- Sc2Se2Te (space group Immm): GW (G0W0 from r²SCAN) calculated band gap 1.9 eV
- monoclinic CaC$_2$-II: HISS calculated smallest direct gap 4.684 eV
- Nb$_3$W$_5$ (space group C2): OFR2 calculated band gap 0.0 eV
- Ga$_3$PAsSb (space group Imm2): MS-PBEl V/N 24 A^3/atom
- Ba2GaAl (space group R3m): GGA-PBEsol (remark: doubtful) 300 K lattice-scattering resistivity in the basal plane 83.08 μΩ cm, c-axis resistivity due to electron-phonon scattering at room temperature 72.59 μΩ cm, electron-phonon coupling parameter 0.194, electronic mean free path ℓ at room temperature 8.484 nm
- NaBiSeTe (space group R3m): r²SCAN V/N 30 A^3/atom
- NaMgBO$_3$ (space group P-1): HSE calculated smallest direct gap 5.924 eV
- LuHgOS (space group Cmme): SevenNet-0 (machine-learned potential) formation enthalpy -1.8 eV atom⁻¹
- Cl6 Li2 Rb1 Y1 (space group R-3): HSE V/N 30 A^3/atom
- Pb5CdSe3Te3 (space group P3m1): r²SCAN (remark: without LO-TO splitting) maximum zone-center phonon frequency (no LO-TO splitting) 142 cm⁻¹
- Sn$_3$GeSe$_4$ (space group Pm), -2.25% uniaxial deformation along [010], cell otherwise fixed: rVV10 softest optical mode frequency at q = 0 (negative if unstable) 26.55 cm⁻¹
- Lu$_2$PdAg (space group P4/mmm): r²SCAN calculated band gap 0.0 eV
- Fe7Pt (space group Im-3m): HSEsol magnetization M 2.6 Bohr magnetons per atom
- YTiPt4Al2 (space group P-6m2), on the lattice of YScPt4Al2: GGA-PBEsol 300 K lattice-scattering resistivity in the basal plane 26.59 μΩ cm, c-axis resistivity due to electron-phonon scattering at room temperature 71.09 μΩ cm, electron-phonon coupling parameter 0.395, electronic mean free path ℓ at room temperature 4.913 nm
- La$_2$O$_2$Te (space group I4/mmm): r²SCAN V/N 22 A^3/atom [experimental value: volume 22.26 Å³/atom (diffraction)]
- stannite-type Ag$_2$ZnSnS$_4$, +1.5% biaxial strain in (001), no Poisson relaxation: PET-OMAD-S (machine-learned potential) energy difference ΔE with respect to the unstrained lattice 3.919 meV atom⁻¹, half-trace of the in-plane stress tensor (compression negative) 1.811 GPa
- Ga2Se5 (space group C2/m): MACE-MPA-0+D3(BJ) (machine-learned potential) V/N 25 A^3/atom
- wurtzite BP (space group P63mc), +1.5% biaxial strain in the (10-10) plane: r²SCAN V/N 12 A^3/atom [experimental value: unstrained BP (F-43m): volume 11.77 Å³/atom (diffraction)]
- luzonite-type InGa$_3$N$_4$, -1% uniaxial deformation along [110]: r²SCAN energy difference ΔE with respect to the unstrained lattice 1.029 meV atom⁻¹, tension-positive uniaxial stress -2.495 GPa
- LaScV$_2$O$_8$ (space group I-4m2): r²SCAN V/N 13 A^3/atom
- YZr$_4$O$_9$ (space group P1), external pressure of 2.5 GPa: PET-OMat-S (machine-learned potential) (remark: without LO-TO splitting) maximum zone-center phonon frequency (no LO-TO splitting) 599 cm⁻¹
- La$_2$InS$_4$Cl (space group C2/m): GGA-PBEsol m$_h$* (harmonic average over directions) 0.480 m0, G$_H$ 33.13 GPa, isotropic Young's modulus in the Voigt–Reuss–Hill (VRH) scheme 85.85 GPa, highest Γ-point phonon frequency of the simulation cell 283.4 cm⁻¹, Hill-averaged Poisson ratio 0.296, longitudinal wave speed c$_L$ in a polycrystal 4.739 km/s
- YRu$_2$GeSi (space group I4mm): optB86b-vdW V/N 17 A^3/atom
- CdSnGeO$_5$ (space group C2/c): HSE (remark: without LO-TO splitting) maximum zone-center phonon frequency (no LO-TO splitting) 853 cm⁻¹
- Na$_3$ClBr$_2$ (space group P-3m1): r²SCAN softest optical mode frequency at q = 0 (negative if unstable) 64.28 cm⁻¹
- fcc Pd, +1.6% uniaxial deformation along [111]: GFN1-xTB (tight binding) V/N 16 A^3/atom [experimental value: unstrained Pd (Fm-3m): volume 14.71 Å³/atom (diffraction)]
- W$_3$VCN (space group Imm2), (010) plane strained biaxially by +3%: GGA-PBEsol N(E) within ~0.2 eV of E$_F$ 0.454 states/eV per atom, energy difference ΔE with respect to the unstrained lattice 46.12 meV atom⁻¹, half-trace of the in-plane stress tensor (compression negative) 19.74 GPa
- Sn$_3$STe$_3$Se$_2$ (space group P1): rVV10 (remark: without LO-TO splitting) maximum zone-center phonon frequency (no LO-TO splitting) 217 cm⁻¹
- KLi2P (space group R3m): GGA-PBEsol G$_H$ 12.68 GPa, isotropic Young's modulus in the Voigt–Reuss–Hill (VRH) scheme 32.29 GPa, elastic constant C$_{11}$ 74.11 GPa, elastic constant C$_{12}$ 11.82 GPa, elastic constant C$_{13}$ 0.50 GPa
- Sc$_2$Co$_3$Pt (space group R-3m): GGA-PBEsol V/N 14 A^3/atom
- ZrTiVN3 (space group Imm2): r²SCAN formation enthalpy -1.6 eV atom⁻¹
- SrThF$_6$ (space group Fm-3m): AM05+SOC calculated band gap 6.8 eV